{"formula": "InB3Sb4", "sg": "P-43m", "xc": "PET-MAD-S 1.6 (machine-learned potential)", "remark": "without LO-TO splitting", "highest optical phonon frequency at Γ [cm⁻¹]": 536}
{"formula": "NiAs-type AlAs", "sg": "P63/mmc", "experimental value": "AlAs (zinc blende, F-43m): highest zone-centre phonon = 363 cm⁻¹ (Raman)", "xc": "PBEsol", "remark": "without LO-TO splitting", "highest optical phonon frequency at Γ [cm⁻¹]": 383}